cubic KMnF3: calculated and measured properties

### Volume
| source | value | notes |
|---|---|---|
| B3LYP | 15.17 Å³/atom | calculated |
| RPBE | 16.3 Å³/atom | calculated |
| hybrid DFT (HSE06) | 14.91 Å³/atom | calculated |
| DFT (PBE) | 15.22 Å³/atom | calculated |
| PBE0 | 14.9 Å³/atom | calculated |
| DFT-LDA | 13.56 Å³/atom | calculated |
| PET-OMat-S+D3(BJ) (machine-learned potential) | 15.2 Å³/atom | calculated |
| optB86b-vdW | 14.83 Å³/atom | calculated |
| AM05 | 14.74 Å³/atom | calculated |
| BLYP | 15.75 Å³/atom | calculated |
| DFT (PBEsol) | 14.44 Å³/atom | calculated |
| DFT (r2SCAN) | 14.65 Å³/atom | calculated |
| revPBE+D3 | 15.51 Å³/atom | calculated |
| revTPSS | 14.87 Å³/atom | calculated |
| lab | 14.65 Å³/atom | 293 K, diffraction |
| lab | 14.70 Å³/atom | 298 K, diffraction |
| lab | 14.66 Å³/atom | 190 K, diffraction |

### Transverse speed of sound
| source | value | notes |
|---|---|---|
| r2SCAN+U | 3.05 km/s | calculated |
| SevenNet-0 (machine-learned potential) | 2.864 km/s | calculated |
| DFT (PBEsol) | 2.851 km/s | calculated |
| DFT (r2SCAN) | 3.022 km/s | calculated |
| PET-OMat-S (machine-learned potential) | 2.954 km/s | calculated |
| DFT (PBE) | 2.846 km/s | calculated |
| PET-OMat-S+D3(BJ) (machine-learned potential) | 2.991 km/s | calculated |
| lab | 3.08 km/s | perovskite structure, polycrystal |
| lab | 3.014 km/s | perovskite, single crystal, 298 K, Hill average of single-crystal constants, ultrasonic pulse |

### Shear modulus
| source | value | notes |
|---|---|---|
| HSE06+D3 | 32 GPa | calculated |
| SCAN | 30.2 GPa | calculated |
| DFT-LDA | 30.8 GPa | calculated |
| rev-vdW-DF2 | 29 GPa | calculated |
| DFT (PBEsol) | 28.25 GPa | calculated |
| optB86b-vdW | 28.9 GPa | calculated |
| PBE+D3 | 27 GPa | calculated |
| DFT (r2SCAN) | 31.45 GPa | calculated |
| hybrid DFT (HSE06) | 30.5 GPa | calculated |
| DFT (PBE) | 26.5 GPa | calculated |
| PBE0 | 30.4 GPa | calculated |
| optB88-vdW | 29.5 GPa | calculated |
| MS2 | 29.6 GPa | calculated |
| RPBE | 23.8 GPa | calculated |
| lab | 30.96 GPa | perovskite, single crystal, 298 K, Hill average of single-crystal constants, ultrasonic pulse |
| lab | 32.5 GPa | VRH average of elastic constants of Aleksandrov et al. |